First-principles data

* Al3NiW2 (space group R-3m, #166), uniaxially strained by -1.5% along [0001]: OFR2 cell volume per atom 13.4 Å^3/atom
* Hf5Mg2Zn2Zr3 (space group Imm2, #44): HSE06 cell volume per atom 21.6 Å^3/atom
* Ca2Si3 (space group Immm, #71): BLYP cell volume per atom 22.3 Å^3/atom
* GeSeTeY3 (space group C2, #5): HSE06 cell volume per atom 26.2 Å^3/atom
* Ba3S8Sn2Sr (space group C2, #5): PET-OMat-S (machine-learned potential) cell volume per atom 30.6 Å^3/atom
* BaGa3In (space group I-4m2, #119), (001)-plane biaxial strain: +1%: rev-vdW-DF2 cell volume per atom 24.7 Å^3/atom
* AuTaZn2 (space group Fm-3m, #225): r2SCAN cell volume per atom 15.5 Å^3/atom
* Fr2I2K2O (space group I4/mmm, #139): PBE0-1/3 cell volume per atom 42.1 Å^3/atom
* InS2Sc (space group R3m, #160), (0001)-plane biaxial strain: -2.4%: SG4 cell volume per atom 20.6 Å^3/atom
* CH3Cl (space group Cmc2_1, #36): PET-OMat-S+D3(BJ) (machine-learned potential) cell volume per atom 12.0 Å^3/atom
* Ba2PbS3 (space group P-3m1, #164): r2SCAN+SOC cell volume per atom 30.9 Å^3/atom
* AuIn2 (space group Fm-3m, #225), uniaxially strained by +0.8% along [111]: PBEsol+SOC cell volume per atom 23.2 Å^3/atom; vs observed: unstrained AuIn2 (Fm-3m): volume = 22.91 Å³/atom (diffraction)
* spinel CdIn2O4 (space group Fd-3m): r2SCAN+D3(BJ) cell volume per atom 13.8 Å^3/atom; vs observed: volume = 13.75 Å³/atom (diffraction)
* YAl3O6 (space group R3): PET-OMAD-S (machine-learned potential) cell volume per atom 9.6 Å^3/atom
* MnNb4 (space group I4/m, #87), (001)-plane biaxial strain: +3%: PBEsol cell volume per atom 16.6 Å^3/atom
* SrGeN2 (space group I-42d): HSE06 cell volume per atom 14.3 Å^3/atom